Simulation summary

| Formula | Symmetry | Case | Method | Remark | Result | measured |
|---|---|---|---|---|---|---|
| Sb4Te3 | R-3m | S substituting for Te (3-fold site), 8.33% S | r2SCAN | - | lattice constant a 4.287 Å; lattice constant c 43.55 Å; mean distance from the doped site to its 3 nearest neighbours 2.692 Å; change in volume per atom -0.980 % | - |
| fischesserite (AuAg$_3$Se$_2$) | - | - | r2SCAN | - | lattice constant a 10.03 Å | a = 9.961 Å (powder X-ray diffraction) |
| Al$_2$Au$_3$Zr | No. 194 | indium on the gold site (11-fold site), 1 in 18 | r2SCAN | - | lattice constant a 4.441 Å; lattice constant c 12.43 Å; mean distance from the doped site to its 11 nearest neighbours 2.924 Å; change in volume per atom 0.907 % | - |
| LiCN | No. 62 | - | HSE06 | - | lattice constant a 8.593 Å; lattice constant b 3.685 Å; lattice constant c 6.797 Å; density 1.017 g/cm³; mean distance to the nearest neighbour 1.461 Å; shortest distance between two atoms 1.164 Å | a = 8.73, b = 3.73, c = 6.52 Å (diffraction, on the paper's own axes), density 1.075 g/cm³ (298 K) |
| AlGaZnSc | No. 47 | - | r2SCAN | - | lattice constant a 4.001 Å; lattice constant b 4.043 Å; lattice constant c 4.095 Å | - |
| ordered Ba$_{0.5}$Sr$_{0.25}$Ca$_{0.25}$ | No. 160 | - | r2SCAN | - | lattice constant a 4.294 Å; lattice constant c 42.86 Å; density 2.928 g/cm³; mean distance to the nearest neighbour 4.256 Å; shortest distance between two atoms 4.241 Å | - |
| Ir$_7$Nb | No. 225 | nickel on the iridium site (next to 12 Ir), 1 in 28 | r2SCAN | - | lattice constant a 7.730 Å; mean distance from the doped site to its 12 nearest neighbours 2.739 Å; change in volume per atom -0.562 % | - |
| mitrofanovite Pt$_3$Te$_4$ | No. 166 | silver on the platinum site (next to 3 Pt and 3 Te), 1 in 12 | r2SCAN | - | lattice constant a 4.023 Å; lattice constant c 36.98 Å; mean distance from the doped site to its 6 nearest neighbours 2.761 Å; change in volume per atom 0.787 % | - |
| Cu3AsSe4 | I-42m | Te substituting for Se, 1 in 16 | r2SCAN | - | lattice constant a 5.592 Å; lattice constant c 11.11 Å; mean distance from the doped site to its 4 nearest neighbours 2.553 Å; change in volume per atom 1.469 % | - |
| Al$_3$Ga$_2$PtSc$_3$ | No. 189 | manganese on the scandium site, 1 in 9 | r2SCAN | - | lattice constant a 6.673 Å; lattice constant c 4.090 Å; mean distance from the doped site to its 15 nearest neighbours 3.106 Å; change in volume per atom -0.867 % | - |
| 3R-InCuO$_2$ | - | - | r2SCAN | - | lattice constant a 3.311 Å; lattice constant c 17.38 Å | a = 3.292, c = 17.388 Å (delafossite) |
| Pb$_3$InZr$_5$ | No. 193 | molybdenum on the zirconium site (7-fold site), 1 in 20 | r2SCAN | - | lattice constant a 8.870 Å; lattice constant c 5.985 Å; mean distance from the doped site to its 7 nearest neighbours 2.952 Å; change in volume per atom -1.126 % | - |
| In$_4$Co$_2$Sc$_3$ | No. 174 | - | r2SCAN | - | lattice constant a 7.699 Å; lattice constant c 3.353 Å | - |
| Si5C3 | I-42m | Sb substituting for Si (4-fold site), 10% Sb | r2SCAN | doubtful: the cell may not be fully relaxed | lattice constant a 4.719 Å; lattice constant c 9.255 Å; mean distance from the doped site to its 4 nearest neighbours 2.417 Å; change in volume per atom 3.575 % | - |
| SrH$_2$O$_2$ | No. 62 | - | r2SCAN | - | lattice constant a 9.834 Å; lattice constant b 3.916 Å; lattice constant c 6.040 Å | - |
| GaZnSc$_2$ | No. 123 | - | r2SCAN | - | lattice constant a 4.704 Å; lattice constant c 3.342 Å | - |
| TaTi$_2$ZrGe$_2$ | No. 99 | manganese on the titanium site, 1 in 8 | r2SCAN | - | lattice constant a 3.712 Å; lattice constant c 7.350 Å; mean distance from the doped site to its 8 nearest neighbours 2.600 Å; change in volume per atom -1.094 % | - |
| Ga2S2Te | I41md | In substituting for Ga, 1 in 12 | HSE06 | - | lattice constant a 7.203 Å; lattice constant c 10.36 Å; mean distance from the doped site to its 4 nearest neighbours 2.562 Å; change in volume per atom 1.871 % | - |
| HgCd$_2$S$_3$ | No. 8 | zinc on the cadmium site (site 4 of 4), 1 in 12 | r2SCAN | - | lattice constant a 15.32 Å; lattice constant b 4.154 Å; lattice constant c 9.875 Å; mean distance from the doped site to its 4 nearest neighbours 2.363 Å; change in volume per atom -1.434 % | - |
| TaZrHf$_2$S$_8$ | No. 8 | - | r2SCAN+D3(BJ) | - | lattice constant a 24.27 Å; lattice constant b 3.562 Å; lattice constant c 6.190 Å | - |
| Mo$_2$WNb | No. 216 | - | r2SCAN | - | lattice constant a 6.375 Å | - |
| CdAs$_2$ | No. 98 | sodium on the cadmium site, 1 in 8 | r2SCAN | - | lattice constant a 8.090 Å; lattice constant c 4.741 Å; mean distance from the doped site to its 4 nearest neighbours 2.856 Å; change in volume per atom 1.685 % | - |
| Si | - | - | HSE06 | - | lattice constant a 5.440 Å; density 2.318 g/cm³; mean distance to the nearest neighbour 2.355 Å; shortest distance between two atoms other than H 2.355 Å | a = 5.43 Å (face-centred cubic), density 2.33 g/cm³ (bulk) |
| Sr$_5$N$_2$S$_2$ | No. 12 | - | r2SCAN | - | lattice constant a 13.99 Å; lattice constant b 4.920 Å; lattice constant c 8.083 Å; density 3.867 g/cm³; mean distance to the nearest neighbour 2.656 Å; β of the conventional cell 125.1 ° | - |
| Hf$_3$S$_5$Te | No. 157 | - | HSE06+D3 | - | lattice constant a 6.353 Å; lattice constant c 6.345 Å; density 6.165 g/cm³; mean distance to the nearest neighbour 2.564 Å; mean spacing of the layers 6.345 Å | - |
| Al$_2$Rh$_2$FeMnTi$_2$ | No. 115 | - | r2SCAN | - | lattice constant a 4.222 Å; lattice constant c 5.930 Å | - |
| SnCd$_3$Se$_4$ | No. 121 | indium on the tin site, 1 in 4 | r2SCAN | - | lattice constant a 6.276 Å; lattice constant c 12.51 Å; mean distance from the doped site to its 4 nearest neighbours 2.745 Å; change in volume per atom -0.770 % | - |
| Sn$_3$Pt$_2$ | No. 194 | - | PBEsol | - | lattice constant a 4.355 Å; lattice constant c 13.00 Å | a = 4.34, c = 12.96 Å (D5_b (Sn3Pt2 type)) |
| In$_3$CuSr | No. 107 | lanthanum on the strontium site, 1 in 5 | r2SCAN | doubtful: the k-mesh, or the interpolation on it, may be too coarse | lattice constant a 4.549 Å; lattice constant c 11.90 Å | - |
| GaZnTi$_6$ | No. 123 | - | r2SCAN | - | lattice constant a 4.008 Å; lattice constant c 7.997 Å | - |
| Cd4HgZnTe6 | Cm | - | HSE06 | - | lattice constant a 17.02 Å; lattice constant b 4.584 Å; lattice constant c 10.93 Å | - |
| ordered K$_3$OCl$_{0.5}$Br$_{0.5}$ | No. 65 | - | r2SCAN | - | lattice constant a 10.22 Å; lattice constant b 10.24 Å; lattice constant c 5.242 Å | - |